| Formula | Symmetry | Functional | Calculated band gap [eV] | measured |
|---|---|---|---|---|
| layered perovskite Sr₂VO₄ | - | HSE | 0.53 | Sr2VO4 (I4/mmm): band gap 0.2 eV (film, optical conductivity) |
| Ca₂H(BH₄)₃ | P1 | HSE | 5.42 | - |